| Crystal | Space group | Case | measured | Method | Remark | Result |
|---|---|---|---|---|---|---|
| TaV5C6 | C2/m | - | - | HSEsol | - | calculated energy band gap 0.00 eV |
| RbK4F5 | C2/m | (110) surface, 10.8 Å film | - | DFT-LDA | - | E_vac − E_VBM 5.56 eV |
| Mg2TiAu3 | P4/mmm | (110)-oriented surface, 8.9 Å thick layer | - | r2SCAN meta-GGA | - | total magnetic moment per atom 0.21 Bohr magnetons per atom |
| Tl3In2I5 | C2/m | - | - | HSE06 hybrid DFT | - | atomic volume 44.3 A^3/atom |
| CoPtCu2 | P4mm | (110) surface, 7.5 Å film | - | HSE06 hybrid DFT | doubtful: it includes the strain energy of another functional's geometry | surface energy σ 1.64 J/m^2 |
| NbMoS2Se2 | - | 2D slab | - | GFN1-xTB (tight binding) | - | electronic DOS in a window of about ±0.4 eV centered on the Fermi energy 0.646 states/eV per atom |
| L12 TiAl3 | - | substitutional Nb impurity at the Ti site, substitution level 1/8 | - | HSE06 hybrid DFT | - | energy of substitution 0.36 eV |
| beta-LiFePO4 | - | - | LiFePO4 (olivine, Pnma): ordered moment 3.8 μB (for Fe, neutron diffraction) | PBEsol+SOC | - | largest local magnetic moment (spin contribution) 3.605 μB; maximum absolute site-resolved orbital moment m_orb 0.144 μB |
| Ti3Ir2Ge3 | P-62m | neutral Ti-on-Ir antisite, 24-atom cell | - | DFT-LDA | doubtful: the average over energy may be far from the value at the Fermi level itself, and can even change the other way | electronic DOS in a window of about ±0.4 eV centered on the Fermi energy 0.717 states/eV per atom |
| Sr3CoPtO6 | R-3c | - | - | DFT (PBEsol) | - | largest local magnetic moment (spin contribution) 2.485 μB |
| YPt2Al | P6_3/mmc | - | - | DFT-LDA | - | electronic DOS in a window of about ±0.2 eV centered on the Fermi energy 0.499 states/eV per atom |
| LuVO4 | C2/c | substitutional In impurity at the vanadium site, substitution level 1/4 | undoped LuVO4 (I41/amd): band gap 3.76 eV (optical absorption) | DFT (PBEsol) | doubtful | calculated widest gap in the density of states around EF 2.217 eV |